Computed values

Q: What does HSE06 give for Sn substituting for Ga (5-fold site) in La2ZnGa3Al4 in P-4m2 (1 in 12)?
A: The average DOS within approximately ±0.4 eV of the Fermi level is 0.346 states/eV per atom.

Task: estimate the r2SCAN result for tetragonal Ga<sub>5</sub>Mn<sub>2</sub> in P4/mbm.
Answer: average DOS within approximately ±0.4 eV of the Fermi level 0.372 states/eV per atom, spin polarisation in the vicinity of the Fermi level 9.11 % and largest local spin magnetic moment μ<sub>spin</sub> 2.940 μB
Experiment gives it an ordered moment of 1.777 μB (for Mn, neutron diffraction).

Q: What does rVV10 give for the neutral Se vacancy (site 1 of 6) in ReW₃S₂Se₆ in Pm (supercell of 24 atoms) (remark: doubtful: the cells may differ in a second way, such as a distortion that only some of them made, so their differences needn't come from the stated change)?
A: The average DOS within approximately ±0.4 eV of the Fermi level is 0.296 states/eV per atom.

Task: estimate the optB88-vdW result for rhombohedral Rh<sub>3</sub>Sr<sub>2</sub>Zn in R-3m.
Answer: average DOS within approximately ±0.4 eV of the Fermi level 0.914 states/eV per atom